DFT results

Task: estimate the r²SCAN result for AlSnF5 in P21, #4.
Answer: volume 13.4 Å³/atom

Task: estimate the r2SCANh result for Ba2LaNbO6 in C2/m.
Answer: volume 16.1 Å³/atom
In the lab, it shows a volume of 15.61 Å³/atom (300 K, diffraction).

Task: estimate the r²SCAN result for CoNiSi4 in I41/amd.
Answer: volume 12.6 Å³/atom

Q: What does r²SCAN give for Be8GeSi2As2Se7 in Pmm2, #25?
A: The volume is 18.0 Å³/atom.

Q: What does r²SCAN give for ordered W0.5Mo0.5Te2 in Pmma, #51?
A: The volume is 27.0 Å³/atom.

Q: What does r2SCAN+U give for Sr6YFe(BO3)6 in R-3, #148?
A: The volume is 12.3 Å³/atom.

Task: estimate the r²SCAN result for LaGa2N3 in Cmc21, #36.
Answer: volume 14.0 Å³/atom

Q: What does r2SCAN+rVV10 give for Mg2HgZnTe4 in I-4, #82?
A: The volume is 32.3 Å³/atom.

Task: estimate the r²SCAN result for hexagonal OsB (spin-unpolarized).
Answer: volume 10.3 Å³/atom

Q: What does r²SCAN give for Sn2Ge in P42/ncm, #138?
A: The volume is 31.9 Å³/atom.

Task: estimate the r2SCAN+U result for Mg2MnF6 in P-31m.
Answer: volume 11.5 Å³/atom

Task: estimate the r²SCAN result for TiNb2 in I4/mmm, #139.
Answer: volume 17.7 Å³/atom

Q: What does r2SCAN+U give for CuNbO3 in R3c, #161?
A: The volume is 11.2 Å³/atom.
Measurements on CuNbO3 (C2/m) find a volume of 13.54 Å³/atom (diffraction).

Q: What does r²SCAN give for ordered Sr0.5Ca0.5O in P4/mmm, #123?
A: The volume is 15.6 Å³/atom.

Task: estimate the r2SCAN+U result for MnAl2O4 spinel.
Answer: volume 9.9 Å³/atom

Q: What does r²SCAN give for LaRuB4 in Pbam, #55?
A: The volume is 11.1 Å³/atom.

Task: estimate the HSE06 result for YNb3O6 in P-62m, #189.
Answer: volume 12.6 Å³/atom

Task: estimate the r2SCANh result for Zn10Si9As4P12Te4 in I-4, #82.
Answer: volume 21.0 Å³/atom

Q: What does r²SCAN give for RbRe2O6 in Fd-3m, #227?
A: The volume is 14.8 Å³/atom.

Task: estimate the r2SCAN+rVV10 result for Pr6OsTe2 in P-62m, #189.
Answer: volume 29.6 Å³/atom

Q: What does r²SCAN give for CaNiCo2O6 in Pnma, #62?
A: The volume is 9.6 Å³/atom.

Q: What does r2SCAN+U give for HoCu3CrTi3O12 in P2/c, #13?
A: The volume is 10.0 Å³/atom.

Task: estimate the r2SCAN+rVV10 result for Cs3VTe4 in Pnma, #62.
Answer: volume 44.0 Å³/atom

Task: estimate the r2SCAN+rVV10 result for Hg3TaW2S6 in Pmc21, #26.
Answer: volume 20.6 Å³/atom